compound	symmetry	system	theory	calculated E_gap [eV]	experiment
InGa3Al2P2As4	P1	-	GGA-PBEsol	0.9	-
Hf2SnSiO8	Cmm2	(010)-plane biaxial strain: +1.5%	HSE06@PBE	4.3	-
TiNiTe4	P2/m	-	HSE06	0.0	-
DyPtBi	F-43m	(001)-plane biaxial strain: +1%	LDA (VWN)	0.0	-
Al4TeSe2S	P3	-	PBE+D3(BJ)	1.1	-
antifluorite diberyllium carbide	-	-	HSE06@PBE	1.9	-
B2 PdAl	Pm-3m	-	MS2	0.0	-
BaCaHf2O6	Fm-3m	-	GGA-PBEsol	3.6	-
Hf3TaNb2C6	P-3m1	(11-20)-plane biaxial strain: +2.4%	r²SCAN	0.0	-
Ni3Sn4	C2/m	(010)-plane biaxial strain: +1.6%	AM05	0.0	unstrained Ni3Sn4 (C2/m): band gap = 0 eV (metallic, no gap)
BaAl2HfO6	P4/mmm	-	r²SCAN	2.5	-
MnFeNi2	P4/mmm	-	LDA	0.0	-
orthorhombic lanthanum yttriate	Pnma	-	GGA-PBEsol	4.4	-
LuNbSe4	P-6m2	(0001)-plane biaxial strain: -1%	r2SCAN+D3(BJ)	0.0	-
Mg3Y2Bi4	P-43m	-	HSE06@PBE	1.4	-
anatase titanium(IV) oxide	I41/amd	ε_[110] = +0.5%, uniaxial	GGA-PBEsol	2.0	unstrained TiO2 (anatase, I41/amd): band gap = 3.2 eV (bulk)
TaW2HfSe8	P-6m2	-	PBE+D3(BJ)	0.0	-
Ge2VSbTe5	P3m1	-2.25% biaxial strain in (0001), no Poisson relaxation	rev-vdW-DF2	0.0	-
WMo3S6Se2	Cm	-	r2SCAN+D3(BJ)	0.9	-
GeSb2S2Te2	-	freestanding sheet, under an in-plane biaxial strain of +1.6%	HSE06@PBE	1.3	-
RbMoIn2F6	Fm-3m	-	PBE0@PBE	2.3	-
Mg4H2O5	P-3m1	-	LDA	4.2	-
SrHfO3 (strontium hafnium oxide)	Cmcm	-	HSE06@PBE	5.8	SrHfO3 (cubic perovskite, Pm-3m): band gap = 6.1 eV
MgZnO2	P3m1	(0001)-plane biaxial strain: +0.5%	GW (G0W0 from PBE)	3.4	MgZnO2 (alloy, P63mc): band gap = 4.5 eV (film)
W2MoS3Se3	Cm	(001)-plane biaxial strain: +1.5%	GFN1-xTB (tight binding)	1.2	-
ZnSnO3 (zinc tin trioxide)	R32	+2.4% biaxial strain in (0001), no Poisson relaxation	HSE06@PBE	2.4	ZnSnO3 (phase not stated): band gap = 3.5 eV (1e+20 carriers per cm³)
WMoSe4	-	freestanding sheet	HSE03	1.8	-
ZnIn2Se4 (zinc indium selenide)	I-4	+2.25% biaxial strain in (001), no Poisson relaxation	optB88-vdW	0.9	unstrained ZnIn2Se4 (defect chalcopyrite, I-4): band gap = 1.82 eV (298 K)
cubic lanthanum aluminium oxide	Pm-3m	ε_[111] = +0.8%, uniaxial	GW (G0W0 from PBE)	4.7	unstrained LaAlO3 (amorphous): band gap = 5.6 eV
SrMgNb2O6	P4/mmm	-	GGA-PBEsol	0.0	-
Mg3PAs	Cmme	+2.4% uniaxial strain along [001], other dimensions held	HSE06	1.1	-
paraelectric lithium metaniobate	R-3c	-	revTPSS	2.6	LiNbO3 (R3c): band gap = 4.19 eV (ultraviolet reflectivity)